First-principles data

PET-MAD-S 1.6 (machine-learned potential) gives cubic GeNbF6 (Fm-3m, No. 225) a formation energy of -2.7 eV/atom. mBEEF predicts that tetragonal Hf-Ti-Ga compound HfTi5Ga4 (P4/m, No. 83) has a formation energy of -0.5 eV/atom. MACE-MPA-0 (machine-learned potential) predicts that rhombohedral Co3Ge2Te2 (R-3m, No. 166) (remark: doubtful: it relaxed to a cell whose proportions differ from the given one's by over 8%) has a formation energy of 0.1 eV/atom. r2SCAN gives Mg2Ge2S3Se (R-3m) a formation energy of -0.9 eV/atom. r2SCAN predicts that hexagonal Ni-Au-Pd-Ga compound NiAuPd3Ga (P-6m2, No. 187) has a formation energy of -0.2 eV/atom. HSE06 predicts that full-Heusler MnCo2Si (remark: doubtful: it includes the strain energy of another functional's geometry) has a formation energy of -0.4 eV/atom. Measurements on it find a formation enthalpy of -169 kJ/mol (at 298 K, by direct synthesis calorimetry). r2SCAN gives trigonal Hg3Zn3S4Te2 (P3m1, No. 156) a formation energy of -0.4 eV/atom. PBEsol predicts that rhombohedral Ag6AsPS6 (R3, No. 146) has a formation energy of -0.1 eV/atom. HSE06 predicts that cubic BaCaScTiO6 (F-43m, No. 216) has a formation energy of -3.0 eV/atom. HSE06 gives tetragonal PdNiSi2 (palladium nickel silicide) (P4mm, No. 99) (remark: doubtful: it includes the strain energy of another functional's geometry) a formation energy of -0.5 eV/atom. r²SCAN+rVV10 predicts that TiPtS4 (P2/m) (remark: doubtful: it includes the strain energy of another functional's geometry) has a formation energy of -1.0 eV/atom. PET-OMat-S (machine-learned potential) predicts that orthorhombic W-Cr-Co compound WCrCo6 (Pmm2, No. 25) has a formation energy of 0.0 eV/atom.